With DFT (r2SCAN), we obtain for tetragonal barium peroxide [I4/mmm] a theoretical electronic band gap of 2.7 eV.
Calculations on the (011) surface of La31YCTe23 [P1] with r2SCAN+rVV10 yield an E_surf of 1.0 J m⁻².
Calculations on the W₃B₄(110) surface [P4̄m2] with DFT (r2SCAN) yield an E_surf of 1.6 J m⁻².
With DFT (r2SCAN), we obtain for Li₈Sr [I4/mmm] a magnetic moment per atom of 0.0 μB/atom.
With DFT (r2SCAN), we obtain for the BaCuGe(001) surface [Pnma] a WF of 2.0 eV.
With DFT (r2SCAN), we obtain for La4Ni13Br [R-3m] an average surface energy of the equilibrium crystal shape of 0.54 J m⁻², an area fraction of the dominant facet family in the Wulff shape of 72 %, a flatness of the Wulff polyhedron of 5, an elongation of the equilibrium morphology of 1, a sphericity (Wulff construction) of 0.62 and a formation energy of a 5-nanometer particle of -0.242 eV per atom.
Calculations on Li3La2As3 [P63/mcm] with r2SCAN+rVV10 yield a bulk modulus B_0 of 50 GPa.
With r2SCAN+U, we obtain for LiFeCrO₄ [Pnma] a magnetic moment per atom of 0.0 μB/atom.
With DFT (r2SCAN), we obtain for NiIrAs₂Se₂ [Pc] a V/N of 17 Å³/atom.
With DFT (r2SCAN), we obtain for eulytite (bismuth orthosilicate) (remark: without LO-TO splitting) an ω_max(Γ) of 984 1/cm.
With DFT (r2SCAN), we obtain for La5Ni2Si3 [Cmcm] a magnetic moment per atom of 0.0 μB/atom.
Calculations on CsTi₂As₂O [I4/mcm] with DFT (r2SCAN) yield a V/N of 22 Å³/atom.
Calculations on ThPaO₄ [Fd3̄m] with DFT (r2SCAN) yield a bulk modulus B_0 of 193 GPa.
With r2SCAN+rVV10, we obtain for NaIn₇Sb₇ [P3m1] a V/N of 34 Å³/atom.
Calculations on the Sr₃Au₄Al₄(110) surface [I4̄3m] with DFT (r2SCAN) yield a ΔE_H* (r2SCAN) of -0.56 eV, a ΔE_ads(CO) at the r²SCAN level of -1.31 eV and a r2SCAN adsorption energy of H relative to that of CO of 0.75 eV.
Calculations on LaTaO4 [P21] with r2SCAN, of the electrons alone, at long wavelengths yield a refractive index anisotropy (Δn) of 0.057 and a n of 2.171.
With DFT (r2SCAN), we obtain for LaY₁₀Ta₄TcO₂₈ [P2] a highest magnetic moment on any atom of 2.47 μB, a saturation magnetisation μ_0M_s of 0.00 T and an energy advantage of parallel spin alignment over the best alternative arrangement of -7.3 meV per magnetic atom.
With HSE06+D3, we obtain for Sr₁₇In₂Sn₁₇O₃₆ [Pm] a formation energy of -2.0 eV per atom.
Calculations on Ba₄Ti₁₁O₂₆ [P1] with DFT (r2SCAN) yield a magnetic moment per atom of 0.0 μB/atom.
Calculations on the (001) surface of W10Ge10Si9 [P-4] with DFT (r2SCAN) yield a WF of 4.6 eV.
Calculations on Cs₂InRhTe₂Se₂ [P3̄m1] with hybrid DFT (HSE06) yield a theoretical electronic band gap of 1.1 eV.
With DFT (r2SCAN), we obtain for SrAg₂GeS₄ [I222] a V/N of 23 Å³/atom.
Calculations on NbV₃C₂ [Imma] with DFT (r2SCAN) yield a magnetic moment per atom of 0.0 μB/atom.
Calculations on CaSnN₂ [Fdd2] with r2SCAN+rVV10 yield a theoretical electronic band gap of 1.7 eV. In experiments on CaSnN2 (R-3m), the band gap is 2.3 eV (UV-vis diffuse reflectance).
Calculations on Hf₁₅NbGe₁₆ [Cm] with a learned potential, Reuss's bound at 300 K, on a structure that the potential relaxed and DFT didn't yield a Reuss bulk modulus at 300 K from a machine-learning interatomic potential of 137.3 GPa.
Calculations on Pd₃Al₄ [Cmmm] with DFT (r2SCAN) yield a formation energy of -0.7 eV per atom.
Calculations on Cs₂Ba₄Ag₂Au₂₁ [C2/m] with r2SCAN+rVV10 yield a shear modulus μ of 16 GPa and a Young's modulus of 43 GPa.
With r2SCAN+rVV10, we obtain for MgHg₂S₃ [Imm2] a crystallographic density D_x of 5.90 g cm⁻³, an energy relative to the most stable decomposition products of 54 meV/atom and a cohesive energy (E_coh) of 2.76 eV per atom.
Calculations on LiSrAs [P6₃/mmc] with DD-RSH-CAM with spin-orbit coupling yield a theoretical minimum direct energy gap less the fundamental gap with the dielectric-dependent range-separated hybrid DD-RSH-CAM of 0.11 eV.
With DFT (r2SCAN), we obtain for the Tm₃AlO₆(213̄1) surface [R3̄] an E_surf of 1.4 J m⁻².
With DFT (r2SCAN), we obtain for the KZn₄P₃(101̄7) surface [R3̄m] an E_surf of 0.5 J m⁻².
Calculations on Sn₃SiO₄(PO₄)₂ [P1] with DFT (r2SCAN) yield a bulk modulus B_0 of 54 GPa.